Within the study of a defect (r2SCAN, against HSE06's band edges), nickel at an interstitial site in PbS₂ (lead disulfide) (I4/mcm, No. 140) is found to have a defect's formation energy in mid-gap, under the growth that favours it of 2.11 eV and an interstitial's formation energy in mid-gap, from its element of 0.82 eV.
Within HSE, BaAg2GeS4 (I-42m) is found to have a volume of 24 Å³/atom. Experiment gives it a volume of 23.36 Å³/atom (diffraction).
Within r²SCAN, sodium at an interstitial site in PbZrO₃ (lead zirconium oxide) (Pbam, No. 55) (remark: may include the filling of a band, with the framework broken) is found to have a binding energy of one added Na atom of -1.74 eV.
Mg₁₅Hf₄₈AuN₁₆ (Fmm2, No. 42) was studied in r²SCAN, where its density equals 10.99 g/cm³, its energy above competing phases equals 100 meV/atom, its cohesive energy equals 5.90 eV/atom and its states at Fermi level equals 0.52 per eV per atom.
the Ca₂Cu₂Ag (041) surface (Cmmm, No. 65) was studied in r²SCAN, where its work function equals 3.0 eV.
Mg₂CdSeS₂ (Cmc2₁, No. 36) was studied in HSE, where its calculated band gap equals 3.4 eV.
CdSnBiSb (R3m, No. 160) was studied in r2SCAN+rVV10, where its shear modulus equals 9 GPa and its Young's modulus equals 25 GPa.
Within r2SCAN+rVV10, wolframite-type indium orthovanadate is found to have a formation energy of -2.3 eV/atom.
Within r²SCAN, NaV₃O₈ (sodium trivanadate) (P2₁/m, No. 11) is found to have a bulk modulus of 55 GPa.
Ti₂InN MAX phase was studied in r²SCAN, where its density equals 6.52 g/cm³, its energy above competing phases equals -52 meV/atom, its cohesive energy equals 5.34 eV/atom and its states at Fermi level equals 0.55 per eV per atom. Experiment gives it a density of 6.54 g/cm³ (theoretical density from lattice parameters).
Within learned potential, on a structure that it relaxed and DFT didn't, the (110) surface of Co3P (I-4) (slab: large) is found to have an adsorption energy of O by a learned potential, on a structure that it relaxed and DFT didn't of 0.79 eV.
Ni5IrIn3PbSn2 (Pmm2) was studied in r²SCAN (remark: the magnetic order is undecided), where its net magnetic moment equals 0.0 μB/atom.
Within HSE, ordered Ba₀.₉₃₇₅Sr₀.₀₆₂₅Zr₀.₂₅Ti₀.₇₅O₃ (R3m, No. 160) is found to have a calculated band gap of 4.2 eV.
ScGeTe3 (R-3) was studied in r2SCAN+rVV10, where its shear modulus equals 17 GPa and its Young's modulus equals 43 GPa.
FeNb₃S₆ (P6₃22, No. 182) was studied in r²SCAN, where its shear modulus equals 58 GPa and its Young's modulus equals 142 GPa.
Ni₂GaS₃ (Pnma, No. 62) was studied in r²SCAN, where its shear modulus equals 31 GPa and its Young's modulus equals 82 GPa.
V₃GaC₂ (P6₃/mmc, No. 194) was studied in r²SCAN, where its volume equals 11 Å³/atom.
Within r²SCAN, MgHf₃O (Cmcm, No. 63) is found to have a formation energy of -1.0 eV/atom.
the ordered Hg₀.₀₆₂₅Zn₁.₉₃₇₅OSe (11-1) surface (C2, No. 5) was studied in r²SCAN, where its surface energy equals 0.6 J/m2.
PdGeTe (Pca2₁, No. 29) was studied in r²SCAN, where its net magnetic moment equals 0.0 μB/atom.
Ru₅Ir₄ (I4/mmm, No. 139) was studied in r²SCAN, where its formation energy equals 0.0 eV/atom.
Within r²SCAN, the PtTi₃N₂ (10-10) surface (P6₃/mmc, No. 194) is found to have a work function of 3.7 eV.
Within r²SCAN, MgIn₂ (I4/mmm, No. 139) is found to have a net magnetic moment of 0.0 μB/atom.
the CuGe₂P₃ (13-3) surface (Cc, No. 9) was studied in r2SCAN+rVV10, where its surface energy equals 1.1 J/m2.